Simulation summary

AsMoSi (P4/nmm) / PBE / elastic constant C33: 271.2 GPa / elastic constant C44: 87.51 GPa / Poisson's ratio (Hill average): 0.278 / longitudinal speed of sound in a polycrystal: 6.198 km/s / transverse speed of sound in a polycrystal: 3.439 km/s / elastic Debye temperature: 456.6 K
famatinite Cu<sub>3</sub>S<sub>4</sub>Sb, at p = 12 GPa / PBE / volume: 17.6 Å³/atom [lab value: Cu3S4Sb (I-42m) at ambient pressure: volume 19.49 Å³/atom (diffraction)]
cubic strontium fluoride / PBEsol+D3(BJ) / hole mass (harmonic mean over directions): 2.116 m_e
ordered Sc<sub>0.5</sub>Ga<sub>0.5</sub>N (R-3m), -1% (0001) biaxial strain / PBEsol / strain normal to the (0001) plane: 0.485 %
dolomite C<sub>2</sub>CaMgO<sub>6</sub> / PBEsol / bulk modulus: 97 GPa [lab value: bulk modulus 94.9 GPa (dolomite, isotropic polycrystal average)]
MgZnO2 (P-6m2), +2% biaxial strain in the (0001) plane, other dimensions held / PBEsol+D3(BJ) / calculated smallest direct gap: 1.674 eV [lab value: MgZnO2 (alloy, P63mc): band gap 4.5 eV (film)]
Au<sub>2</sub>InPd (P3m1) / r²SCAN / volume: 18.1 Å³/atom
AlCu<sub>2</sub>Ni (F-43m) / AM05 / density of states within about 0.2 eV of the Fermi level: 0.397 states/eV per atom / mean Fermi velocity: 8.171 10⁵ m/s
ordered Ge<sub>0.5</sub>Si<sub>0.5</sub>C (P-6m2), [11-20]–[0001] shear strain: +1.5% / PBE+D3(BJ) / bulk modulus: 87 GPa
B2 CaCd / PBE / volume: 28.5 Å³/atom
BLiO<sub>4</sub>Pb (I-4) / PBEsol / static dielectric constant: 11.2
cubic barium fluoride (Fm-3m), at p = 7.5 GPa / PBE (remark: doubtful) / hole mass (harmonic mean over directions): 3.511 m_e
rock-salt lithium chloride, at p = 2.5 GPa / PBEsol / shear modulus (Hill average): 29.34 GPa / Young's modulus (Hill average): 72.55 GPa / elastic constant C11: 86.87 GPa / elastic constant C12: 25.38 GPa / elastic constant C44: 28.44 GPa [lab value: LiCl (Fm-3m) at ambient pressure: C11 49.4 GPa (300 K), C12 23.1 GPa (single crystal, 300 K); LiCl (NaCl structure, Fm-3m) at ambient pressure: shear modulus 19.23 GPa (polycrystal, 298 K, Voigt-Reuss-Hill average of single-crystal constants, from single-crystal elastic constants), Young's modulus 47.97 GPa (polycrystal, 298 K, Voigt-Reuss-Hill average of single-crystal constants, from single-crystal elastic constants), C44 24.6 GPa (single crystal, 298 K, adiabatic, ultrasonic)]
L12 ScAl3 (Pm-3m) / PBE / volume: 17.3 Å³/atom
FO<sub>3</sub>Rb (R3m) / HSE06@PBE / calculated smallest direct gap: 5.004 eV
AgAl<sub>2</sub>Ti (P4/mmm) / PBEsol / resistivity times mean free path, ρλ (mean over directions): 13.93 10⁻¹⁶ Ω m² / resistivity times mean free path, ρλ (in the basal plane): 17.19 10⁻¹⁶ Ω m² / resistivity times mean free path, ρλ (along c): 10.10 10⁻¹⁶ Ω m² / Poisson's ratio (Hill average): 0.270 / longitudinal speed of sound in a polycrystal: 6.104 km/s / transverse speed of sound in a polycrystal: 3.428 km/s